* Na6O2Se (space group Fm-3m): DFT-r2SCAN average volume per atom 20 Å3/atom
* CsY₂F₇ (space group Cmmm): DFT-HSE06 calculated minimum direct energy gap 8.94 eV
* Cs₁₀Cu₉Br₆Cl₁₄ (space group Immm): DFT-r2SCAN mass density 3.84 g/cc, formation energy with respect to competing phases 14 meV/atom, cohesive energy (E_coh) 3.16 eV atom⁻¹, DOS(EF) 0.24 per eV per atom
* CdI2-type VI2 (space group P-3m1): r²SCAN+rVV10 energy difference ΔE = E(AFM) − E(FM) with both states in the same structure -15.8 meV per magnetic atom, change in the magnetic energy difference (antiparallel minus parallel) per 1% volume increase 1.30 meV per magnetic atom, (V_↑↑ − V_↑↓)/V_↑↓ 1.07 %, ratio of local moment magnitudes in the ferromagnetic state to those in the antiferromagnetic state 1.02, absolute value of the change in E(↑↓) − E(↑↑) for a volume expansion of 1% 1.30 meV per magnetic atom, magnitude of the volume change needed to make the two magnetic orders degenerate 5.8 %
* ferrous molybdate (space group Cmmm), transition: Néel: r²SCAN+U fit to orders, Monte Carlo antiferromagnetic ordering temperature T_N by total-energy mapping 236 K [measured: FeMoO4 (high-pressure modification (triclinically distorted NiWO4 type), P-1): Néel temperature = 45 K (magnetic susceptibility and Mössbauer)]
* Hf₉Os₃IrSi (space group P6₃/mmc): DFT-r2SCAN magnetization M 0.0 μB per atom
* ZnS2O7 (space group P21), gap: HSE06, wavelength: 589, thickness: 500: DFT-r2SCAN calculated Kane energy parameter of the lowest vertical band-to-band transition 0.00 eV
* LiMn₆Ga₄Sn₂ (space group Amm2): DFT-r2SCAN enthalpy of formation -0.2 eV atom⁻¹
* PS4 (space group P1): r²SCAN+D4 magnetization M 0.0 μB per atom
* Rb₄Fe₃Cl₁₂ (space group R3̄m): r²SCAN+U+rVV10 enthalpy of formation -1.6 eV atom⁻¹
* MnTc2O8 (space group C2/c): DFT-HSE06 calculated band gap 2.7 eV
* BaNiGe (space group Pnma): DFT-r2SCAN mass density 5.90 g/cc, formation energy with respect to competing phases -45 meV/atom, cohesive energy (E_coh) 4.07 eV atom⁻¹, DOS(EF) 0.65 per eV per atom
* BaAl2O4 (space group P6322): DFT-PBE enthalpy of formation -3.0 eV atom⁻¹ [measured: BaAl2O4 (P63): formation enthalpy = -557.88 kcal/mol (298 K)]
* calcium hydroxide chloride (space group P6₃mc): DFT-r2SCAN mass density 2.42 g/cc, formation energy with respect to competing phases -62 meV/atom, cohesive energy (E_coh) 4.49 eV atom⁻¹
* CuCr₂Se₃Cl (space group Ima2): DFT-r2SCAN mass density 5.17 g/cc, formation energy with respect to competing phases 17 meV/atom, cohesive energy (E_coh) 3.66 eV atom⁻¹
* Na2Sr(O2)2 (space group I-42d): DFT-r2SCAN magnetization M 0.0 μB per atom
* Mn₃Fe₂F₁₂ (space group P2/c): r²SCAN+U largest atomic magnetic moment 4.12 μB, μ_0M_s 0.28 T, energy of the lowest non-ferromagnetic order relative to the ferromagnetic state -95 meV per magnetic atom
* montroydite (HgO) (space group Pnma): DFT-r2SCAN average volume per atom 17 Å3/atom [measured: volume = 16.07 Å³/atom (diffraction)]
* hafnium(IV) sulfide (space group P6₃mc): DD-RSH-CAM with spin-orbit coupling calculated DD-RSH-CAM minimum direct gap minus fundamental gap 0.88 eV
* PdNb2S5 (space group C2/m): r²SCAN+rVV10 mass density 5.00 g/cc, formation energy with respect to competing phases 0 meV/atom, cohesive energy (E_coh) 5.22 eV atom⁻¹, DOS(EF) 0.24 per eV per atom
* LuCuTe₂ (space group P2/m): r²SCAN with spin-orbit coupling r2SCAN VBM valley splitting 0.000 meV
* CaGdReO₆ (space group C222): DFT-r2SCAN enthalpy of formation -2.6 eV atom⁻¹
* Zn₂Sc₂(CN₂)₅ (space group C2/m): DFT-PBE magnetization M 0.0 μB per atom
* ReTcBr₈ (space group Pc): r²SCAN+rVV10 magnetization M 0.0 μB per atom
* CsVI₃ (space group P6₃/mmc): PBE+U mass density 4.43 g/cc
* Zr₂CuGa₈ (space group P4/mmm): DFT-r2SCAN average volume per atom 17 Å3/atom
* CaGa4N4 (space group P-3m1): r²SCANh average volume per atom 12 Å3/atom
* Eu₃Ag₂ (space group P4/mbm): DFT-r2SCAN magnetization M 4.5 μB per atom
* Co₂RhPt₂ (space group I4mm): DFT-r2SCAN magnetization M 1.2 μB per atom
* LiMoSe₂ (space group F4̄3m): DFT-r2SCAN calculated band gap 1.0 eV
* Li₅ON (space group Imm2): DFT-r2SCAN calculated band gap 1.5 eV
* KLa(CO₃)₂ (space group P4̄2₁m): DFT-r2SCAN calculated band gap 5.0 eV